langasite Ba₃Fe₃Si₂TaO₁₄, parallel spins
functional: SOGGA
remark: doubtful: the cell isn't fully relaxed
largest spin moment on one atom: 3.912 μB

B2 IrAl in Pm-3m, +1.5% biaxial strain in the (111) plane
functional: DFT (r2SCAN)
lattice constant a: 3.014 Å
density: 13.29 g/cm³
mean distance to the nearest neighbour: 2.567 Å
shortest distance from Al to its first shell of neighbours: 2.567 Å
longest distance from Al to its first shell of neighbours: 2.625 Å
strain normal to the (111) plane: -0.978 %
measured: unstrained IrAl (B2, Pm-3m): a = 2.985 Å; unstrained IrAl (Pm-3m): density = 13.709 g/cm³ (X-ray)

H₄MnAs₃NS₆ in #146
functional: DFT (PBEsol)
net moment: 0.33 μB/atom

Li7Pt2 in P-31m
functional: hybrid DFT (HSE06)
remark: without LO-TO splitting
top optical phonon: 439 cm-1

Zr₂SnSrO₆ in #146, pressurized to 4 GPa
functional: hybrid DFT (HSE06)
calculated smallest direct gap: 4.060 eV
hole mass (harmonic mean over directions): 2.084 m_e

ZrIn₄Te₄ in #2
functional: N12
volume: 30.2 Å³/atom

Sc₂Se₃ in #70, +3% strain along the [001] axis, no transverse cell relaxation
functional: DFT-LDA
calculated band gap: 0.52 eV
measured: unstrained Sc2Se3 (Fddd): band gap = 2.13 eV

AlGaSe₂ in #187
functional: DD-r2SCANH
calculated smallest direct gap: 2.729 eV
median energy of the optical transitions: 6.389 eV

Ga₅InFe₂Ti₈ in #139
functional: PET-OMat-S (machine-learned potential)
energy of formation: -0.37 eV/atom

InTlF₆ in #148
functional: DFT-LDA
elastic constant C33: 83.11 GPa
elastic constant C44: 31.46 GPa
Poisson's ratio (Hill average): 0.374
longitudinal speed of sound in a polycrystal: 3.706 km/s
transverse speed of sound in a polycrystal: 1.663 km/s
elastic Debye temperature: 234.9 K

AuLiBr₂ in #166
functional: DFT (r2SCAN)
mean electron mass: 0.43 m_e

Pd₆FeHf in #123, biaxially strained by -0.8% in the (001) plane
functional: PET-OMat-S (machine-learned potential)
volume: 15.3 Å³/atom

Ba3As2Sb in P-62m, -3.6% biaxial strain in the (10-10) plane
functional: GW (G₀W₀@r2SCAN)
calculated band gap: 1.04 eV

In₆IrO₁₂ in #148, +1% strain along the [0001] axis, no transverse cell relaxation
functional: MACE-MPA-0+D3(BJ) (machine-learned potential)
energy relative to the unstrained cell: 0.867 meV/atom
uniaxial stress, positive in tension: 2.185 GPa

Ni₅IrTaTi in #25
functional: DFT (r2SCAN)
bulk modulus: 239 GPa

Ni₂Mo₂W in #107
functional: DFT (r2SCAN)
energy of formation: 0.03 eV/atom

La2CoPt3Ge4 in P-4m2, spins alternating (110) planes
functional: DFT (r2SCAN)
density of states within about 0.4 eV of the Fermi level: 0.457 states/eV per atom
largest spin moment on one atom: 1.521 μB

CaF2 in Fm-3m
functional: WC
calculated smallest direct gap: 7.437 eV
measured: smallest direct gap = 12.1 eV (far-UV reflectance)

In₄La₃Ge₂ in #12, biaxially strained by +3% in the (001) plane
functional: DFT (r2SCAN)
longest distance from In to its first shell of neighbours: 2.865 Å
strain normal to the (001) plane: -0.729 %

GaAgClBr₃ in #1
functional: PET-OMAD-S (machine-learned potential)
remark: without LO-TO splitting
top optical phonon: 338 cm-1

antiperovskite Lu3AlC in Pm-3m
functional: DFT (r2SCAN)
remark: without LO-TO splitting
top optical phonon: 406 cm-1

MoWSe6 in P4mm
functional: DFT (r2SCAN)
energy of formation: 0.08 eV/atom

FeRbI₃ in #194, up-up-down-down magnetic structure
functional: LDA (VWN)
net moment: 0.00 μB/atom

Cu₄Cl₂IBr in #82
functional: GFN1-xTB (tight binding)
volume: 23.8 Å³/atom

TaCa₂ScO₆ in #225
functional: HSE06+BSE
refractive index at 589 nm with excitons: 2.215

AlIn₃P₃As in #6
functional: DFT (r2SCAN)
energy of formation: -0.44 eV/atom

C₂₆H₁₈Se₂ in #2
functional: DD-PBE0
calculated smallest direct gap: 3.725 eV

GaPtTi₄ in #97
functional: PET-OMAD-S (machine-learned potential)
volume: 16.2 Å³/atom

scrutinyite (PbO₂), -2.4% strain along the [100] axis, no transverse cell relaxation
functional: HSE12
calculated band gap: 0.63 eV
measured: unstrained PbO2 (β, P42/mnm): optical gap = 1.7 eV

Cd₂Na₂RbCsO₄ in #5, biaxially strained by -1.2% in the (001) plane
functional: TM
calculated smallest direct gap: 1.329 eV

Co₄KRbTe₄ in #12, alternating spin-up and spin-down (110) planes
functional: DFT-LDA
density of states within about 0.2 eV of the Fermi level: 1.047 states/eV per atom
largest spin moment on one atom: 0.000 μB

Co₂TiAs₂ in #164, +1.5% [11̄00] uniaxial strain
functional: DFT (r2SCAN)
volume: 14.6 Å³/atom